Calculated properties

Crystal, Space group, Case, Theory, Remark, Result, observed
Mg2Cd3S4Se, #44, +0.75% biaxial strain in the (001) plane, DFT (r2SCAN), -, "energy relative to the unstrained cell 0.420 meV/atom; mean in-plane stress, positive in tension 0.352 GPa", -
wurtzite CdTe, #186, -, sX-LDA, without LO-TO splitting, top optical phonon 149 cm-1, CdTe (F-43m): highest zone-centre phonon = 141 cm⁻¹ (Raman scattering)